First-principles data

Compound  Symmetry  System  measured  Functional  Remark  Result
Li₂CdSe₂  Pmn2₁  -  -  r2SCAN+rVV10  -  density 4.23 g/cm³; cohesive energy 3.11 eV/atom
NaReO₃  P2₁/m  -  -  HSE06  -  calculated band gap 1.01 eV
Li2WO2(OH)4  C2/m  -  -  HSE06  -  calculated band gap 4.17 eV
C54 TiGe₂  -  -  volume 15.97 Å³/atom (diffraction)  LDA  -  volume 15.1 Å³ per atom
AcSb₂  P4/nmm  without spin polarization  -  r2SCAN  -  energy of formation -0.83 eV per atom
KSn₂I₄Br  P2₁/c  -  -  DD-RSH-CAM with spin-orbit coupling  -  calculated band gap 3.23 eV
TlPd₃O₄  Fm-3m  -  -  r2SCAN  -  net moment 0.00 μB per atom
Rb₂Ni₉In₁₁  R-3m  -  -  r2SCAN+rVV10  -  mean surface energy of the equilibrium shape 0.34 J/m²; share of the equilibrium shape on its main form of face 80 %; flatness of the equilibrium shape 7.43; elongation of the equilibrium shape 1; sphericity of the equilibrium shape 0.51; formation energy of a 5 nm particle -0.106 eV per atom
AlGeTe  R-3m  -  -  HSE06  -  calculated band gap 1.26 eV
NiZn₅As₄  P-42m  -  -  r2SCAN  -  net moment 0.00 μB per atom
CsGaSe₂-mC64(001) slab  C2/c  -  -  r2SCAN  -  ionization potential 4.77 eV
monoclinic GaAlO3  C2/m  -  -  r2SCAN+rVV10  -  volume 9.8 Å³ per atom
MnP-type PdGe  Pnma  -  -  r2SCAN  -  shear modulus 52 GPa; Young's modulus 138 GPa
Zr3Sb  P42/n  (001) surface  -  r2SCAN  -  work function 3.89 eV
BiTcO₅  P-1  -  -  r2SCAN  -  shear modulus 13 GPa; Young's modulus 31 GPa
TiCuGaGe  Pmmm  (111) surface  -  r2SCAN  -  surface energy 1.09 J/m²
BaCa₂P₂  P-3m1  -  -  LAK  -  energy of formation -1.33 eV per atom
Co₇Ge₂Si₁₆  R-3m  -  -  r2SCAN  -  shear modulus 66 GPa; Young's modulus 173 GPa
La₃Sc₂Hf₅N₁₀  C2/m  without spin polarization  -  r2SCAN  -  energy of formation -1.84 eV per atom
SrSn₂Se₅  Cmcm  -  -  r2SCAN+rVV10  -  volume 26.3 Å³ per atom
LiTa₃Os₄  I4/mmm  -  -  r2SCAN  -  bulk modulus 269 GPa
Cs₂TeS₂  Cmc2₁  -  -  r2SCAN+rVV10  -  volume 35.6 Å³ per atom
BaZn₃S₄  P3₁21  -  -  the study of doping limits (r2SCAN+rVV10, against HSE06's band edges)  -  p-type doping limit above the valence-band top 0.13 eV; n-type doping limit below the conduction-band bottom 0.38 eV
CsFeSiO₄  Pna2₁  -  -  r2SCAN+U  -  net moment 0.00 μB per atom
Cs₇Pt₄AuBr₈Cl₁₆  Cmm2  -  -  HSEsol  -  calculated band gap 1.89 eV
BaAl₂C₂  P-3m1  -  -  r2SCANh  -  calculated band gap 0.41 eV
Sc4Ir7As6  Im-3m  -  -  revTPSS  -  net moment 0.00 μB per atom
Er₃Zn₆Si₂  R-3m  -  -  r2SCAN  -  volume 18.1 Å³ per atom
Ta7S  P4/nmm  -  -  r2SCAN+D4  -  net moment 0.00 μB per atom
Sr₇Nb₂O₁₂(010) slab  P2/c  -  -  r2SCAN  on (010)  barrier to splitting gaseous H2 in r2SCAN 0 eV
Ca₇Cd₂Se₃S₆  P-3m1  -  -  r2SCAN+rVV10  -  energy of formation -2.06 eV per atom
NaCa3Dy2Ru6Si6  P4mm  -  -  r2SCAN  -  volume 20.1 Å³ per atom